Direct gap: theory against experiment

AlSb (F-43m): calculated: mBJ 2.22 eV; GW (G0W0 from LDA) 2.00 eV; GW (G0W0 from r²SCAN) 2.52 eV | expt.: 2.22 eV (smallest direct gap, 300 K); 2.39 eV (smallest direct gap, zincblende, 0 K); 2.3 eV (smallest direct gap, 300 K)
orthorhombic GeS (Pnma): calculated: PBEsol 1.07 eV; GW (G0W0 from PBEsol) 1.53 eV; GW (G0W0 from r²SCAN) 1.83 eV | expt.: 1.59 eV (smallest direct gap, single crystal, 295 K, photoreflectance); 1.6 eV (smallest direct gap, single crystal, room-temperature absorption); 1.7 eV (smallest direct gap, single crystal, 20 K, photoreflectance)
β-Mg2Si: calculated: GW (G0W0 from r²SCAN) 2.68 eV; HSE06 2.57 eV; LDA 1.81 eV | expt.: 2.1 eV (smallest direct gap, fluorite, Γ15 to Γ1 transition, from optical spectra)
spinel CdIn2S4: calculated: GW (G0W0 from r²SCAN) 2.48 eV; PBE0 3.04 eV; r2SCAN 1.88 eV | expt.: 2.47 eV (smallest direct gap, 300 K, photovoltaic effect); 2.5 eV (smallest direct gap, 300 K, reflectivity); 2.62 eV (smallest direct gap, 300 K, absorption)
MnV2O6 (C2/m): calculated: r²SCAN+U 1.63 eV; HSE06 2.58 eV; PBE 0.79 eV | expt.: 1.44 eV (smallest direct gap, powder, diffuse reflectance)
fluorite CaF2: calculated: GW (G0W0 from r²SCAN) 11.14 eV; GW (G0W0 from PBEsol) 10.95 eV; GW (G0W0 from PBE) 10.93 eV | expt.: 12.1 eV (smallest direct gap, far-UV reflectance); 11.7 eV (smallest direct gap, fluorite, single crystal, Γ15-Γ1 interband transition, above exciton peak, reflection spectra)
hexagonal CrSi2: calculated: LDA 0.50 eV; PBE 0.52 eV; PBEsol 0.53 eV | expt.: 0.67 eV (smallest direct gap, optical absorption)
defect chalcopyrite CdGa2Se4 (I-4): calculated: r2SCAN 1.93 eV; PBEsol 1.36 eV; PBE0 3.08 eV | expt.: 2.5 eV (smallest direct gap, photoconductivity); 2.43 eV (smallest direct gap, direct, optical absorption); 2.41 eV (smallest direct gap, optical absorption); 2.32 eV (smallest direct gap, thiogallate, 300 K, allowed transition, optical)
SnS2 (P-3m1): calculated: HSE06 2.78 eV | expt.: 2.88 eV (smallest direct gap, optical measurement)
bismoclite (BiOCl): calculated: HSE06 4.28 eV; LDA 2.83 eV; PBE 3.03 eV | expt.: 3.5 eV (smallest direct gap, 298 K, optical absorption)
BaSe3 (P-421m): calculated: PBE 1.07 eV; GW (G0W0 from r²SCAN) 2.37 eV; mBJ 1.67 eV | expt.: 1.7 eV (smallest direct gap, powder, optical absorption edge)
Ag3AsS3 (R3c): calculated: PBE 1.56 eV; PBEsol 1.41 eV; r2SCAN 1.84 eV | expt.: 2.17 eV (smallest direct gap, optical absorption)